Within r2SCAN, rhombohedral Ca2PI (No. 166) is found to have a volume of 29.8 Å³/atom. Experiment gives it a volume of 29.75 Å³/atom (diffraction).